First-principles data

r2SCAN meta-GGA gives Cs2AgAs (Cmcm) a compression modulus of 18 GPa. SevenNet-0 (machine-learned potential) predicts that Ti3C2N (Immm) has a compression modulus of 278 GPa. PET-OMat-S (machine-learned potential) gives ZnSnBi2 (I-42d) a compression modulus of 35 GPa. DFT-LDA gives Zr2AuGe2 (P4/mbm) a compression modulus of 151 GPa. PET-OMAD-S+D3(BJ) (machine-learned potential) predicts that Zn5In2Te6Se2 (Cm) has a compression modulus of 44 GPa. Experimentally, Cu2V2O7 (C2/c) has a bulk modulus of 53.9 GPa (single crystal, single-crystal X-ray diffraction in helium). DFT (PBEsol) gives beta-Cu2V2O7 (C2/c) (remark: not the ground state) a compression modulus of 68 GPa. PET-OMat-S (machine-learned potential) predicts that LaScPtNiZn4 (Amm2) has a compression modulus of 83 GPa. HSE06 hybrid DFT gives Ti8Ni2CuAg (I4/mmm) a compression modulus of 138 GPa. PET-OMAD-S (machine-learned potential) gives Y3Pd3Ag2 (P6_3/mcm) a compression modulus of 75 GPa. DFT (PBEsol) predicts that Cs2AgF5 (P4/mmm) has a compression modulus of 19 GPa. DFT (PBEsol) gives Pt3In2Sb (Cmcm) a compression modulus of 140 GPa. PET-MAD-S 1.6 (machine-learned potential) predicts that Ru2BiPb3 (C2/m) (remark: doubtful) has a compression modulus of 76 GPa.